We ran TPSS on MgO and found that its calculated smallest valence-to-conduction band gap at the same k-point is 4.702 eV. Measurements on it find a band gap of 7.8 eV (direct). When InN (uniaxial [1-100] strain of +0.75%) is calculated with LAK, the strain energy per atom is 0.422 meV atom⁻¹ and the uniaxial tensile stress (negative in compression) is 1.204 GPa. We ran DFT (PBEsol) on CdF2 [P42/mnm] ((001)-plane biaxial strain: -1.2%) and found that its strain energy per atom is 1.632 meV atom⁻¹ and its average in-plane stress (tensile positive) is -1.079 GPa. When ZrSnO4 [Cmmm] is calculated with DFT (LDA), the atomic volume is 12.2 A^3/atom. When Rb2Ca2AsSb [P4mm] ((001)-plane biaxial strain: +1.5%) is calculated with PBEsol+D3(BJ), the strain energy per atom is 1.762 meV atom⁻¹ and the average in-plane stress (tensile positive) is 0.557 GPa. When SrCaRu2O6 [I-42m] (uniaxial [100] strain of -1.5%) is calculated with DFT (PBE), the unit cell dimension c is 8.029 angstrom, the mass density is 5.885 g/cm^3, the mean nearest-neighbour (NN) spacing is 2.094 angstrom, the smallest first-neighbour distance of strontium is 2.563 angstrom, the longest center-to-vertex distance in the Sr coordination polyhedron is 2.765 angstrom and the avg. transverse strain εT is 0.487 %. When Ga5In3N8 [P3m1] is calculated with r2SCAN+SOC, the calculated smallest valence-to-conduction band gap at the same k-point is 0.741 eV. When a sheet of TiO2 is calculated with DFT (PBE), the ionization potential (IP) is 8.30 eV. We ran DFT (PBEsol) on InAl5N5Sb [P3m1] (-1% biaxial strain in the (0001) plane) and found that its lattice parameter a is 3.136 angstrom, its unit cell dimension c is 18.77 angstrom, its mass density is 4.587 g/cm^3, its mean nearest-neighbour (NN) spacing is 1.982 angstrom, its smallest first-neighbour distance of antimony is 2.858 angstrom and its longest center-to-vertex distance in the Sb coordination polyhedron is 3.536 angstrom. When CsBaI3 [Pm-3m] is calculated with AM05, the Voigt–Reuss–Hill shear modulus is 5.04 GPa, the aggregate Young's modulus Y (VRH) is 13.66 GPa, the elastic stiffness c11 is 38.96 GPa, the elastic stiffness c12 is 3.93 GPa and the elastic stiffness c44 is 1.41 GPa. We ran DFT (r2SCAN) on NbNiV2Si4 [Pmm2] (remark: doubtful: it includes the strain energy of another functional's geometry) and found that its formation energy is -0.31 eV per atom. We ran DFT (r2SCAN) on a 2D slab of AlOCl and found that its ionization potential (IP) is 8.24 eV. When Sb2S3 [R-3m] is calculated with r2SCAN+rVV10, the atomic volume is 24.3 A^3/atom. In experiments on Sb2S3 (Pnma), the volume is 24.38 Å³/atom (293 K, diffraction). We ran DFT (PBE) on K3HoV2Se8 [P21] and found that its atomic volume is 30.5 A^3/atom. When TiCo4Al [F-43m] is calculated with MACE-MPA-0 (machine-learned potential), the bulk modulus B is 193 GPa. When Pb [Fm-3m] is calculated with LDA+SOC, the average DOS within approximately ±0.2 eV of the Fermi level is 0.514 states/eV per atom and the ⟨vF⟩ is 13.32 10⁵ m/s. When a 2D slab of TaS2 (strained +2% along both in-plane axes) is calculated with PET-OMat-S (machine-learned potential), the strain energy per atom is 11.31 meV atom⁻¹ and the avg. in-plane σ2D (tension > 0) is 2.758 N/m. When Ga4Al2P3Sb3 [P-4m2] (uniaxial [110] strain of +1.2%) is calculated with PW91 (remark: doubtful: the gap is so narrow that the bands may be inverted), the hole effective mass mh* harmonically averaged over directions is 0.086 mₑ. When rock-salt SnSe is calculated with DFT (PBE), the mass density is 5.897 g/cm^3, the mean nearest-neighbour (NN) spacing is 3.031 angstrom, the lattice parameter a is 6.061 angstrom and the avg. NN distance at the Sn site (6 neighbors) is 3.031 angstrom. As measured, it has a = 6.02 Å (cF8). As measured, SnSe (Pnma) has a density of 6.18 g/cm³ (theoretical (fully dense) density). We ran DFT (PBEsol) on InGa3O6 [Cm] (-1.6% biaxial strain in the (100) plane) and found that its longest center-to-vertex distance in the Ga coordination polyhedron is 2.094 angstrom and its relative change in the (100) interplanar spacing is 0.083 %. We ran DFT (r2SCAN) on CsCl-type RuSi [Pm-3m] (-1% biaxial strain in the (001) plane) (remark: doubtful: the k-mesh, or the interpolation on it, may be too coarse) and found that its average DOS within approximately ±0.2 eV of the Fermi level is 0.111 states/eV per atom. When B13N2 [R-3m] (at 4 gigapascals) is calculated with DFT (PBEsol), the atomic volume is 7.0 A^3/atom. In experiments on B13N2 (R-3m) at ambient pressure, the volume is 7.00 Å³/atom (297 K, diffraction). When simple cubic Bi [Pm-3m] is calculated with r2SCAN+rVV10, the bulk modulus B is 54 GPa. In experiments on Bi (R-3m), the bulk modulus is 32 GPa (298 K). When Ga2LuAlO6 [R3] is calculated with SevenNet-0 (machine-learned potential), the Voigt–Reuss–Hill shear modulus is 75.21 GPa, the aggregate Young's modulus Y (VRH) is 197.5 GPa, the elastic stiffness c11 is 317.9 GPa, the elastic stiffness c12 is 154.7 GPa, the elastic stiffness c13 is 101.2 GPa and the elastic stiffness c33 is 258.3 GPa.